First-principles data

monoclinic Ga<sub>5</sub>AlP<sub>4</sub>As<sub>2</sub> in Cm, No. 8, (010) facet, film thickness 17.5 Å; r²SCAN+D3(BJ)-ATM; CBM depth below vacuum 4.17 eV
hexagonal Zr<sub>3</sub>PtPd<sub>2</sub>Al<sub>3</sub> in P-62m, No. 189, (10-10) facet, film thickness 17.9 Å; LDA; near-Fermi-level density of states (DOS, window half-width ≈ 0.2 eV) 0.745 states/eV per atom
tetragonal TaRu<sub>3</sub>Ge<sub>2</sub> in P4/mmm, No. 123, (110) facet, film thickness 8.5 Å; rev-vdW-DF2 (remark: doubtful: it includes the strain energy of another functional's geometry); surface energy γ 1.59 J m-2
orthorhombic Al<sub>2</sub>SiO<sub>5</sub> in Cmcm, No. 63; GGA-PBEsol; direction-averaged optical dielectric constant 3.146; direction-averaged n(0) 1.774; vs measured: Al2SiO5 (sillimanite, Pnma): refractive index 1.65 (average over directions)
orthorhombic K<sub>2</sub>HfH<sub>4</sub>F<sub>2</sub> in Amm2, No. 38; GGA-PBEsol; bulk modulus B 47 GPa
monoclinic NbW<sub>4</sub>S<sub>8</sub>Se<sub>2</sub> in Cm, No. 8, atomically thin sheet, 1-layer; rVV10; near-Fermi-level density of states (DOS, window half-width ≈ 0.2 eV) 0.280 states/eV per atom
1T-ZrS<sub>2</sub> in P-3m1, No. 164; GW (G0W0 from PBEsol); calculated VBM–CBM gap 1.77 eV; vs measured: band gap 1.78 eV (single crystal, optical absorption)
Hf<sub>2</sub>TiSe<sub>2</sub>Te<sub>4</sub>, atomically thin sheet; LDA; work function Φ 5.26 eV
cubic Co<sub>6</sub>BSnPb in F-43m, No. 216; BEEF-vdW; enthalpy of formation 0.12 eV atom⁻¹
cubic HgTe in F-43m, No. 216; mBJ; reflectance at 589 nm 38.87 %; n(589 nm) 3.631; absorption index k at 589 nm 1.521; n(193 nm) 1.682; absorption index k at 193 nm 2.344; vs measured: refractive index 3.7
orthorhombic K<sub>2</sub>PtSb<sub>2</sub> in Cmcm, No. 63; PET-OMat-S (machine-learned potential); average volume per atom 33.6 Å³ per atom
LiO2Cl, sheet; HSE06; VBM depth below vacuum 6.21 eV
monoclinic ordered Ge<sub>0.3125</sub>Si<sub>0.6875</sub> in Cm, No. 8, phosphorus on the silicon site (site 11 of 11), 1 in every 22 substituted; r²SCAN; ΔE<sub>sub</sub> 0.40 eV
monoclinic Pd<sub>2</sub>Au<sub>4</sub>In<sub>3</sub> in C2/c, No. 15; r²SCAN; near-Fermi-level density of states (DOS, window half-width ≈ 0.4 eV) 0.284 states/eV per atom
orthorhombic W<sub>2</sub>MoVSe<sub>8</sub> in Pmm2, No. 25, niobium on the tungsten site (site 2 of 2), 1 in every 4 substituted; r²SCAN+rVV10; near-Fermi-level density of states (DOS, window half-width ≈ 0.4 eV) 0.446 states/eV per atom
InAl3P4 in R3m, neutral P vacancy (site 1 of 4), 32-atom cell, from the pure elements; HSE06 (remark: doubtful: it includes the strain energy of another functional's geometry); E<sub>form</sub> 2.62 eV
Ru7Ir5 in P3m1, Pd substituting for Ru (site 3 of 7), 3.57% Pd; r²SCAN; near-Fermi-level density of states (DOS, window half-width ≈ 0.4 eV) 0.881 states/eV per atom
orthorhombic MgIn<sub>3</sub>Sn<sub>2</sub> in Cmmm, No. 65, (010) facet, film thickness 14.3 Å; HSE06; work function Φ 4.14 eV
triclinic Ga<sub>4</sub>Al<sub>4</sub>NP<sub>7</sub> in P1, No. 1, zinc on the gallium site (site 1 of 4), 1 in every 8 substituted; r²SCAN+D4; calculated largest gap near E<sub>F</sub> 0.475 eV; calculated energy separation between the highest filled and lowest empty states 0.000 eV
InCdTiCl6 in P312; SCAN0 (remark: doubtful); calculated largest gap near E<sub>F</sub> 3.703 eV
A15 Mo<sub>3</sub>Ge in Pm-3n, No. 223; BLYP; near-Fermi-level density of states (DOS, window half-width ≈ 0.4 eV) 0.518 states/eV per atom
tetragonal Ba<sub>2</sub>SrIn in P4mm, No. 99, cesium on the barium site (12-fold site), 1 in every 16 substituted; HSE06; near-Fermi-level density of states (DOS, window half-width ≈ 0.4 eV) 0.982 states/eV per atom
rhombohedral MgLaPt<sub>4</sub>Al<sub>2</sub> in R-3m, No. 166, (11-20) facet, film thickness 6.4 Å; GGA-PBEsol; work function Φ 4.11 eV
CuGa4AlO8 in F-43m, neutral O vacancy (next to 1 Al and 3 Ga), 28-atom cell; r²SCAN+D4; near-Fermi-level density of states (DOS, window half-width ≈ 0.4 eV) 0.187 states/eV per atom